DFT results

Task: estimate the LDA result for Hf2Te [#139].
Answer: volume 21 Å³/atom

As measured, TiSe (P63/mmc) has a volume of 17.06 Å³/atom (diffraction).
Task: estimate the rMS-RPBEl result for TiSe [#194].
Answer: volume 17 Å³/atom

Q: What does PBEsol give for NbNi5 [#189]?
A: The volume is 11 Å³/atom.

Q: What does r2SCAN+SOC give for ZrMoC2 [#160]?
A: The volume is 14 Å³/atom.